crystal & space group & system & theory & remark & result & measured \\
\hline
monoclinic NbAsP & C2/m & Cl on the P site, site fraction 1/12 & DFT-PBEsol & - & substitution energy E_sub 0.67 eV & - \\
rhombohedral GeSb₂SeTe₃ & R3m & isolated sheet, 1-layer-thick film & HSEsol & - & computed minimum direct band gap 0.692 eV & - \\
orthorhombic MgZn₂O₃ & Imm2 & neutral Zn-on-Mg antisite defect, biaxial ε_∥ = +1% in (100) ({110} in cubic indices), 30 atoms/cell, μ_i from the pure elements & WC & doubtful: it includes the strain energy of another functional's geometry & formation energy E_f 2.41 eV & - \\
rock-salt lead monotelluride & - & Sb on the Pb site, site fraction 1/16 & SevenNet-l3i5 (machine-learned potential) & - & substitution energy E_sub 0.85 eV & - \\
MgNi2Sn & Fm-3m & - & MACE-MPA-0 (machine-learned potential) & - & V/N 14.6 Å³ per atom & volume = 14.17 Å³/atom (diffraction) \\
orthorhombic LaSO & Cmce & (110) face, slab thickness = 10.7 Å & DFT-r2SCAN & - & specific surface energy 0.97 J m⁻² & - \\
SnSi2CGe2 & P3m1 & neutral H interstitial, under -2% of biaxial strain in the (0001) plane (on the ordered crystal's own axes), 54-atom cell, from the pure elements & DFT-PBEsol & doubtful & formation energy E_f 0.59 eV & - \\
scheelite-type zirconium orthogermanate & - & - & DFT-PBE & doubtful: it includes the strain energy of another functional's geometry & formation energy per atom -2.62 eV atom⁻¹ & - \\